La2Ni2In [P4/mbm, tetragonal] | DFT (r2SCAN) | formation energy: -0.46 eV per atom
IrRh3P8 [P1, triclinic] | GW (G0W0@r²SCAN) | onset of strong absorption (10 per μm): 1.859 eV | reflectance at 589 nm: 43.85 % | refractive index at 589 nm: 4.788 | extinction coefficient at 589 nm: 0.780 | refractive index at 193 nm: 1.985 | extinction coefficient at 193 nm: 2.535
ZrMoSi4C6 [Pmm2, orthorhombic], neutral C-on-Si antisite defect (C_Si) (site 3 of 4), 48-atom supercell, referenced to the pure elements | PET-OMAD-S (machine-learned potential) | formation energy: 3.80 eV
Sc6As5Se (010) surface [C2/m, monoclinic], 17.2 Å thick | DFT (r2SCAN) | surface energy: 1.57 J/m²
Mo2Sb3 [C2/m, monoclinic], Sn dopant on a Sb site (Sn_Sb) (site 3 of 3), 1 of 18 replaced | PET-OMat-S (machine-learned potential) | substitution energy: 0.23 eV
Cd5Se2Te3 [Cm], Sb substituting for Se, 1 in 6 | DFT (LDA) (remark: doubtful: it includes the strain energy of another functional's geometry) | substitution energy: 1.80 eV
Pt5NiGeSi2 [Cm, monoclinic], neutral Pt vacancy defect (Vac_Pt) (11-fold site), 27-atom supercell, referenced to the pure elements | optB86b-vdW (remark: doubtful: it includes the strain energy of another functional's geometry) | formation energy: 0.60 eV
M'-type YTaO4, Se dopant on an O site (Se_O) (4-fold site), 12.5% Se-doped | DD-r²SCANH | theoretical widest gap near the Fermi level: 5.080 eV | theoretical gap between filled and empty levels: 5.080 eV; vs experiment: undoped YTaO4 (P2/c): band gap 5.1 eV (powder, absorption edge and luminescence excitation)
ordered AlP0.8Sb0.2 [I-4, tetragonal] | DFT (PBEsol) | bulk modulus: 79 GPa
RbLiRuF6 [P312], (11-20) surface, 5.3 Å film | DFT (PBEsol) | magnetic moment: 0.44 μB per atom
WRh3 (100) surface [Pmmn, orthorhombic], 8.6 Å thick | HISS | density of states within about 0.2 eV of the Fermi level: 0.688 states/eV per atom
AuGa2Se4 [P-42m], neutral Ga interstitial, 28-atom cell | DFT (r2SCAN) | density of states within about 0.4 eV of the Fermi level: 0.239 states/eV per atom